rhombohedral BiY$_{2}$FeO$_{6}$ (space group R3, rhombohedral); PBEsol (remark: not the ground state); elastic Debye temperature θ$_{D}$ 375.5 K
KNbO3 (space group Pm-3m), -1% uniaxial strain along [001]; r2SCAN; mean atomic volume 12.7 Å³/atom [measured: unstrained KNbO3 (P4mm): volume = 12.98 Å³/atom (diffraction)]
cubic BaVO$_{3}$; LDA; magnetic moment per atom 0.05 Bohr magnetons per atom
tetragonal Y$_{4}$ScSb$_{5}$ (space group I4/m, tetragonal); PBEsol; average DOS within approximately ±0.2 eV of the Fermi level 0.163 states/eV per atom
hexagonal ScAuSn (space group P$\bar{6}$2m, hexagonal); LDA (remark: doubtful: it includes the strain energy of another functional's geometry); formation energy -0.68 eV per atom
tetragonal MgHf$_{3}$N$_{4}$ (space group I4/mmm, tetragonal), +2.25% uniaxial strain along [001]; r²SCAN+rVV10; computed band-gap energy 0.00 eV
trigonal RuAg$_{3}$Co$_{2}$ (space group P3m1, trigonal), on the lattice of RuNi3Co2; r2SCAN; magnetic moment per atom 0.60 Bohr magnetons per atom
monoclinic Ni$_{7}$Ga$_{3}$ (space group C2/m, monoclinic); PBEsol; density ρ 9.226 g cm⁻³; ⟨d$_{NN}$⟩ 2.435 Å; a 12.79 Å; cell parameter along the b axis 3.627 Å; unit-cell parameter c 4.992 Å; cell angle beta (conventional cell) 105.5 degrees
rhombohedral In$_{3}$VO$_{7}$ (space group R3m, rhombohedral), +1% biaxial strain in the (0001) plane; r2SCAN; ΔE vs. the undeformed cell 0.549 meV atom⁻¹; mean in-plane stress σ$_{∥}$ (positive = tensile) 0.790 GPa
tetragonal MgAu$_{2}$F$_{12}$ (space group P$\bar{4}$m2, tetragonal), at 1 GPa; B3LYP; computed band-gap energy 3.51 eV
cubic Sc$_{3}$CdIr$_{4}$Rh$_{4}$Al$_{4}$ (space group P$\bar{4}$3m, cubic); SevenNet-0 (machine-learned potential); lowest zone-center optical phonon frequency (negative if imaginary) 65.93 1/cm
monoclinic PbH$_{4}$ (space group C2/c, monoclinic), at 2 GPa; GW (G0W0 from HSE06); computed band-gap energy 5.64 eV
Hf2Te3SeCl4 (space group Cm); r²SCAN-L; electron band mass 0.39 mₑ
orthorhombic AtIBr$_{2}$ (space group Cmc2$_{1}$, orthorhombic); optB86b-vdW (remark: doubtful); electron band mass 0.33 mₑ
monoclinic Zr$_{2}$CoGe$_{2}$ (space group C2/m, monoclinic); OFR2 (remark: doubtful: it includes the strain energy of another functional's geometry); formation energy -0.77 eV per atom
monoclinic Zr$_{5}$VC$_{6}$ (space group C2/m, monoclinic), -1.5% biaxial strain in the (001) plane; PBEsol; average DOS within approximately ±0.4 eV of the Fermi level 0.278 states/eV per atom; ΔE vs. the undeformed cell 9.487 meV atom⁻¹; mean in-plane stress σ$_{∥}$ (positive = tensile) -8.086 GPa
tetragonal LaMnTiGe$_{2}$ (space group I$\bar{4}$m2, tetragonal); optB88-vdW; average DOS within approximately ±0.2 eV of the Fermi level 0.622 states/eV per atom; spin polarization ratio near the Fermi energy -40.60 %; highest spin moment of any atom 2.336 μ_B
tetragonal V$_{7}$Si (space group I4/mmm, tetragonal); r2SCAN; mean atomic volume 13.2 Å³/atom
orthorhombic TiRu$_{6}$Al$_{5}$ (space group Cmmm, orthorhombic); r2SCAN; formation energy -0.78 eV per atom
monoclinic ordered CsHgBrI$_{1.5}$Cl$_{0.5}$ (space group Pm, monoclinic), +1.6% uniaxial strain along [001]; r2SCAN (remark: doubtful: the cell may not be fully relaxed); d$_{max}$ from I to its first coordination shell 2.788 Å
cubic CsRbNaYCl$_{6}$ (space group F$\bar{4}$3m, cubic), -1.6% biaxial strain in the (001) plane; PBEsol; lowest zone-center optical phonon frequency (negative if imaginary) -47.86 1/cm; direction-averaged optical dielectric constant 2.832; direction-averaged n(0) 1.683; birefringence (n$_{e}$ − n$_{o}$) 0.000
Ba3Sr2CaPd3Ag3 (space group C2), +2% biaxial strain in the (100) plane; r2SCAN; a 10.32 Å; cell parameter along the b axis 11.99 Å; unit-cell parameter c 6.584 Å; density ρ 5.606 g cm⁻³; ⟨d$_{NN}$⟩ 3.061 Å; minimum distance from Ca to its nearest neighbors 3.157 Å
hexagonal LaGdNi$_{4}$Ga$_{2}$ (space group P$\bar{6}$m2, hexagonal), at 8 GPa; PBEsol; magnetic moment per atom 0.88 Bohr magnetons per atom
trigonal MgAl$_{2}$GeO$_{6}$ (space group P$\bar{3}$m1, trigonal); r²SCAN+D3(BJ); electron band mass 0.45 mₑ